Computed values

Zn5Al [C2/m] by r²SCAN -> reflectivity (450 nm) 77 %, reflectivity (550 nm) 82 %, reflectivity (633 nm) 94 %, reflectivity (650 nm) 94 %
Sr2RhPd3Sb4 [P-4m2] by r²SCAN -> unscreened free-carrier plasma energy ħω_p 4.05 eV, lowest principal unscreened plasma frequency 1.57 eV, lowest plasmon frequency 13.47 eV, Q_LSP (−ε′/ε″) at 633 nm 0.57, absorptance averaged over the solar spectrum in the opaque limit 41 %, visible light transmittance of a 10 nm film 51 %
Rb2Co3AcF12 [R-3] by r2SCAN+U -> mean Bader charge on rubidium atoms 0.93 e, mean Bader charge on cobalt atoms 1.72 e, mean Bader charge on actinium atoms 2.50 e, mean Bader charge on fluorine atoms -0.79 e
RhPd2Ag [R-3m] by HSE -> calculated bandgap 0.00 eV
tetragonal IrFe6Ge [No. 123] by r²SCAN -> Fe–Fe nearest-neighbor distance 2.53 angstrom, first-neighbor distance r(Fe–Ir) 2.53 angstrom, first-neighbor distance r(Fe–Ge) 2.54 angstrom
monoclinic SmPrK2S4 [No. 10] by r2SCAN+rVV10 -> me* 0.59 m0
monoclinic ZnMg12Ca16 [No. 8] by r²SCAN -> volume per atom 32.3 Å³ per atom
tetragonal Ga2PtRhCa [No. 129] by r²SCAN -> mean atoms-in-molecules (AIM) basin volume for Ca 13.7 Å3, mean atoms-in-molecules (AIM) basin volume for Rh 21.2 Å3, mean atoms-in-molecules (AIM) basin volume for Pt 27.8 Å3, mean atoms-in-molecules (AIM) basin volume for Ga 14.8 Å3
rhombohedral Eu2BN2Br [No. 166] by r²SCAN -> mean Bader charge on europium atoms 1.53 e, mean Bader charge on boron atoms 2.11 e, mean Bader charge on nitrogen atoms -2.17 e, mean Bader charge on bromine atoms -0.83 e
orthorhombic InZn5Sc2 [No. 63] by r²SCAN -> Sc 3d partial density of states at the Fermi level per eV per Sc atom 1.13, Zn 3d partial density of states at the Fermi level per eV per Zn atom 0.009, In 5s partial density of states at the Fermi level per eV per In atom 0.009, In 5p partial density of states at the Fermi level per eV per In atom 0.51
tetragonal SnAuBa2 [No. 123] by r²SCAN -> ΔEf -0.74 eV/atom
monoclinic C6H8Be2F6N4 [No. 15] by r2SCAN+rVV10 -> elastic tensor component C46 -4.3 GPa
Ba2MgIn6 [P-3m1] by r²SCAN -> intraband plasma frequency 3.49 eV, root mean square (RMS) electron velocity on the Fermi surface 5.54 ×10⁵ m/s, product of resistivity and mean free path 24.3 ×10⁻¹⁶ Ω m², lowest free-carrier plasma energy 2.57 eV, max. plasma freq. 3.87 eV, ρλ along the most favorable axis 20.5 ×10⁻¹⁶ Ω m²
tetragonal IrRhCaGe2 [No. 119] by r²SCAN -> imaginary part of the interband dielectric function at 0.5 eV 11, imaginary part of the interband dielectric function at 0.75 eV 22, imaginary part of the interband dielectric function at 1 eV 21, imaginary part of the interband dielectric function at 1.25 eV 17, imaginary part of the interband dielectric function at 1.5 eV 16, imaginary part of the interband dielectric function at 2 eV 15
rhombohedral HfAc2P2N6 [No. 166] by r²SCAN -> calculated minimum direct band gap 2.66 eV, calculated band gap with SOC 2.08 eV
orthorhombic Ga2InN3 [No. 36] by r²SCAN -> absolute value of the nuclear quadrupole coupling constant of gallium 2.19 MHz, highest ν_NQR(Ga) 1.13 MHz
orthorhombic TlO2H [No. 31] by HSE -> calculated minimum direct band gap 1.17 eV, calculated band gap with SOC 1.14 eV, calculated lowest direct energy gap with spin–orbit effects 1.15 eV
tetragonal Al3Ga4AgCa2 [No. 115] by r²SCAN -> mean atoms-in-molecules (AIM) basin volume for Ca 14.8 Å3, mean atoms-in-molecules (AIM) basin volume for Ag 23.1 Å3, mean atoms-in-molecules (AIM) basin volume for Ga 26.9 Å3, mean atoms-in-molecules (AIM) basin volume for Al 13.6 Å3
triclinic Co2SrCsBr8 [No. 2] by r2SCAN+U+rVV10 -> absolute value of the nuclear quadrupole coupling constant of strontium 11.1 MHz, highest ν_NQR(Sr) 1.74 MHz, zz component of the Co electric-field-gradient tensor in its principal axis system -3.50 ×10²¹ V/m², Co-site field-gradient asymmetry parameter 0.56, absolute value of the nuclear quadrupole coupling constant of cobalt 35.5 MHz, highest ν_NQR(Co) 7.37 MHz
rhombohedral Zn8AgMg3 [No. 160] by r²SCAN -> mean Bader charge on magnesium atoms 1.57 e, mean Bader charge on silver atoms -0.43 e, mean Bader charge on zinc atoms -0.54 e
tetragonal Zn2IrMo [No. 99] by r²SCAN -> mean ε2 over 800–2500 nm (interband only, no Drude term) 14
triclinic C11H12ClNO4S [No. 2] by r2SCAN+rVV10 -> mean Bader charge on carbon atoms 0.25 e, mean Bader charge on hydrogen atoms 0.07 e, mean Bader charge on oxygen atoms -1.26 e, mean Bader charge on nitrogen atoms -1.41 e, mean Bader charge on sulfur atoms 3.08 e, mean Bader charge on chlorine atoms -0.26 e
triclinic VOF2 (vanadium(IV) oxyfluoride) [No. 1] by r2SCAN+U -> V 3d PDOS per atom integrated over occupied states 2.9, occupied V 3d band centre relative to the VBM -3.57 eV, O 2p PDOS per atom integrated over occupied states 4.6, occupied O 2p band centre relative to the VBM -3.56 eV, F 2p PDOS per atom integrated over occupied states 5.6, occupied F 2p band centre relative to the VBM -4.78 eV
triclinic C4H5O4NS [No. 2] by r2SCAN+rVV10 -> volume per atom 9.7 Å³ per atom; vs measured: volume = 10.29 Å³/atom (150 K, diffraction)